DFT results

At the GGA-PBEsol level, NiSbSn (space group R-3m) (biaxial ε∥ = -1%, (0001) plane) shows a calculated VBM–CBM gap of 0.00 eV.
According to r²SCAN, Sc2Ni2Ge3 (space group Cmcm) (-1.5% biaxial strain in the (001) plane, other dimensions held) has a calculated VBM–CBM gap of 0.00 eV.
According to GW (G0W0@HSE06), ordered GeSe0.5Te0.5 (space group Pmn2_1) (biaxial ε∥ = +2.4%, (010) plane) has a calculated VBM–CBM gap of 1.20 eV.
At the HISS level, CaFeIrGe2 (space group I-4m2) (biaxial ε∥ = -0.75%, (100) plane) shows a calculated VBM–CBM gap of 0.00 eV.
At the HSE06 level, Sr2CdPBi (space group P4/mmm) shows a calculated VBM–CBM gap of 0.00 eV.
According to mBJ, Na3Mn2BiO6 (space group C2) has a calculated VBM–CBM gap of 2.31 eV.
According to B3PW91, Ca2BiSbO6 (space group R-3) has a calculated VBM–CBM gap of 4.14 eV.
At the SG4 level, BaO (barium oxide) (space group P6_3mc) shows a calculated VBM–CBM gap of 2.24 eV. When BaO (Fm-3m) is measured, the band gap is 3.95 eV.